Simulation summary

Crystal & Symmetry & Theory & Result & experimental value \\
\hline
zincblende LiBr & - & PBE & mean atomic volume 25.6 Å³/atom & LiBr (Fm-3m): volume 20.81 Å³/atom (diffraction) \\
Er3Rh5Al2 & R-3m & r2SCAN & enthalpy of formation -0.98 eV atom⁻¹ & - \\